Calculated properties

Formula; Space group; Case; Theory; Remark; Result; expt.
monoclinic Ta2GeP; Pc; -; HISS+SOC; -; electronic density of states near the Fermi level (within about 0.4 eV) 0.361 states/eV per atom; -
rhombohedral CaSc2ZrO6; R-3; -; r2SCAN; -; θD^el 613.5 K; -
FeC2N2S2; C2/m; +0.75% uniaxial strain along [100]; HISS; not the ground state; calculated bandgap 3.6 eV; unstrained FeC2N2S2 (C2/m): band gap = 3.2 eV (powder, diffuse reflectance)
tetragonal BaLaTe2; P4/mmm; -; PBEsol; -; θD^el 195.4 K; -
tetragonal ZnInGaSe4; I-4; -; r2SCAN+D3(BJ)-ATM; -; "directional harmonic mean hole mass ⟨1/mh*⟩⁻¹ 0.325 m₀; maximum phonon frequency at Γ (simulation cell) 262.3 cm-1; mixing energy relative to ZnIn2Se4 and ZnGa2Se4 in the I-42m structure -1.756 meV/atom"; -
Cu3AgCl4; I-42m; +0.8% biaxial strain in the (001) plane; r2SCAN+D4; -; atomic volume 21 Å3/atom; -
Sc2SnSe2S2; Cm; -; r2SCAN+SOC; -; "directional harmonic mean hole mass ⟨1/mh*⟩⁻¹ 0.517 m₀; mixing energy relative to Sc2SnSe4 and Sc2SnS4 in the C2/m structure 0.280 meV/atom"; -
Y2VSbO8; I-4m2; -; DD-RSH-CAM; -; calculated Eg (direct) 6.656 eV; -
Sc3TiSn2N2; P3m1; -; MS2; -; atomic volume 16 Å3/atom; -
monoclinic Na2Al2STeSe2; C2; -; MS2; doubtful: it includes the strain energy of another functional's geometry; ΔEf -1.1 eV per atom; -
chalcopyrite beryllium silicon nitride; -; at 7.5 GPa; PBEsol; without LO-TO splitting; maximum zone-center phonon frequency (no LO-TO splitting) 909 cm-1; -
tetragonal VW2Mo5; I4/mmm; -; mBEEF; -; electronic density of states near the Fermi level (within about 0.2 eV) 0.493 states/eV per atom; -
tetragonal Ba4Mg; I4/m; -; r2SCAN; -; "volumetric mass density 3.388 g/cm3; average distance from each atom to its closest neighbor 3.742 angstrom; unit-cell edge length a 11.24 angstrom; length of lattice vector c 4.450 angstrom; average distance from the Mg site to its 8 nearest neighbors 3.742 angstrom"; -
cubic palladium (Pd); Fm-3m; -1.6% biaxial strain in the (110) plane; r2SCAN; -; room-temperature resistivity 9 uOhm cm; unstrained Pd (Fm-3m): resistivity = 10.54 μΩ cm (polycrystal, 293 K, handbook value)
MoNiAl2; Fm-3m; -; HSE06; without LO-TO splitting; maximum zone-center phonon frequency (no LO-TO splitting) 331 cm-1; -
antiperovskite La3InO; Pm-3m; -; HSE06; without LO-TO splitting; maximum zone-center phonon frequency (no LO-TO splitting) 339 cm-1; -
cubic ZrIr7; Fm-3m; -; HSE06; -; calculated bandgap 0.0 eV; -
tetragonal Rb2PdF5; P4/mmm; -1.2% biaxial strain in the (100) plane; HSE06; -; calculated bandgap 0.0 eV; -
tetragonal ScZn2In; P4/mmm; -; HSE06; -; "electronic density of states near the Fermi level (within about 0.2 eV) 0.514 states/eV per atom; mean Fermi speed 6.761 10⁵ m/s"; -
Y4RuCu3; P4/mmm; -; PBEsol; -; room-temperature resistivity 22 uOhm cm; -
tetragonal MoZn2Al; P4/mmm; -; HSE06; without LO-TO splitting; maximum zone-center phonon frequency (no LO-TO splitting) 334 cm-1; -
K2PtAs2; Cmcm; -; optPBE-vdW; -; wavenumber of the lowest-lying optical phonon at the Brillouin zone centre (negative if imaginary) 13.36 cm-1; -
rhombohedral CsClF6; R-3m; +2% uniaxial strain along [11-20], other dimensions held; HSE06; -; calculated Eg (direct) 4.751 eV; -
rhombohedral MgHg3S2Te2; R3m; -2% biaxial strain in the (0001) plane; MACE-MPA-0 (machine-learned potential); without LO-TO splitting; maximum zone-center phonon frequency (no LO-TO splitting) 259 cm-1; -
orthorhombic Sn2Ge5C; Cmm2; -0.8% biaxial strain in the (100) plane; HSE06; -; "electronic density of states near the Fermi level (within about 0.2 eV) 0.066 states/eV per atom; energy relative to the unstrained structure 1.494 meV/atom; average in-plane stress (tensile positive) -1.361 GPa"; -
MgZrZn; P4/nmm; +1.2% biaxial strain in the (001) plane; PBEsol; without LO-TO splitting; maximum zone-center phonon frequency (no LO-TO splitting) 237 cm-1; -
rhombohedral ScTl2InCl6; R3; -3% uniaxial strain along [1-100]; HSE06; -; calculated bandgap 3.6 eV; -
orthorhombic LuSF; Cmcm; -; r2SCAN; -; atomic volume 16 Å3/atom; LuSF (R-3m): volume = 18.72 Å³/atom (diffraction)
trigonal GaSiO3; P-31m; -; HSE06; doubtful; directional harmonic mean hole mass ⟨1/mh*⟩⁻¹ 1.055 m₀; -
orthorhombic Ir3Cu; Pmmm; -; r2SCAN; -; room-temperature resistivity 12 uOhm cm; -
monoclinic V3Ru2Ir; C2/m; on the lattice of V3Co2Ir; PBEsol; without LO-TO splitting; maximum zone-center phonon frequency (no LO-TO splitting) 319 cm-1; -
orthorhombic Ga2NSb; Pmc21; +2.4% uniaxial strain along [100]; PET-OMat-S (machine-learned potential); without LO-TO splitting; maximum zone-center phonon frequency (no LO-TO splitting) 509 cm-1; -